According to r2SCAN+rVV10, triclinic Ge₁₃Sb₁₃Te₃₂ in P1 has a mean atomic volume of 31.1 Å³/atom.

At the r2SCAN+rVV10 level, orthorhombic Sr₂Ni₂GeN in Immm shows a mean atomic volume of 18.9 Å³/atom.

According to r2SCAN+rVV10, orthorhombic BaMg₂Pt in Cmcm has a mean atomic volume of 26.4 Å³/atom.

According to DFT-HSE06, Be2GeSiN4 in Pmn21 has a mean atomic volume of 8.7 Å³/atom.

At the DFT-r2SCAN level, trigonal Hf₆CN in P3̄1c shows a mean atomic volume of 17.7 Å³/atom.

At the r2SCAN+rVV10 level, trigonal Dy₃TeSe₂ in P3̄m1 shows a mean atomic volume of 24.9 Å³/atom.

Experiment gives Pr5Si4 (P41212) a volume of 25.97 Å³/atom (diffraction). According to DFT-r2SCAN, tetragonal Pr₅Si₄ in P4₁2₁2 has a mean atomic volume of 27.1 Å³/atom.

In the lab, PbTiO3 (P4mm) shows a volume of 12.63 Å³/atom (diffraction). According to DFT-HSE06, orthorhombic PTO in Pbam has a mean atomic volume of 12.2 Å³/atom.

At the DFT-r2SCAN level, orthorhombic Ta₃GaSi in Pmc2₁ shows a mean atomic volume of 16.0 Å³/atom.

According to DFT-r2SCAN, orthorhombic Li₃Ba₃In in Cmcm has a mean atomic volume of 37.7 Å³/atom.

At the DFT-r2SCAN level, orthorhombic LaNiCd in Cmcm shows a mean atomic volume of 22.5 Å³/atom.

At the r2SCAN+rVV10 level, rhombohedral Rh₃InSnSe₂ in R3̄m shows a mean atomic volume of 18.5 Å³/atom.

At the B3LYP level, Cu8Zn16GaAl7S32 in I-42m shows a mean atomic volume of 20.1 Å³/atom.

Measurements on ZrPtSi (Pnma) find a volume of 16.17 Å³/atom (295 K, diffraction). At the DFT-PBEsol level, orthorhombic ZrPtSi in Pnma shows a mean atomic volume of 16.1 Å³/atom.

At the DFT-r2SCAN level, tetragonal Ti₅Mn₄Ag in P4/mmm (ISPIN = 1) shows a mean atomic volume of 13.9 Å³/atom.

At the r2SCAN+U level, Ba2NiUO6 in Fm-3m shows a mean atomic volume of 14.6 Å³/atom.

According to optB86b-vdW, hexagonal SrCu in P6₃/mmc has a mean atomic volume of 30.3 Å³/atom.

At the rev-vdW-DF2 level, NbS3-HP in P21/m shows a mean atomic volume of 18.6 Å³/atom.

According to r2SCAN+rVV10, triclinic MoHg₈As₇P₈ in P1 has a mean atomic volume of 24.1 Å³/atom.

Experiment gives KZn(HPO4)(H2PO4)·H2O (P-1) a volume of 11.41 Å³/atom (298 K, diffraction). At the r2SCAN+rVV10 level, triclinic KZn(HPO₄)(H₂PO₄)·H₂O in P1̄ shows a mean atomic volume of 10.8 Å³/atom.

According to r2SCAN+rVV10, monoclinic FeNbS₃ in P2₁/m has a mean atomic volume of 19.4 Å³/atom.

According to DFT-r2SCAN, orthorhombic BaMgO₂ in Cmcm has a mean atomic volume of 15.7 Å³/atom.

According to DFT-r2SCAN, hexagonal Sc₁₀Ge₃Sb₃ in P6̄2m has a mean atomic volume of 21.5 Å³/atom.

At the r2SCAN+rVV10 level, tetragonal La₄InSb₂ in I4̄2d shows a mean atomic volume of 32.9 Å³/atom.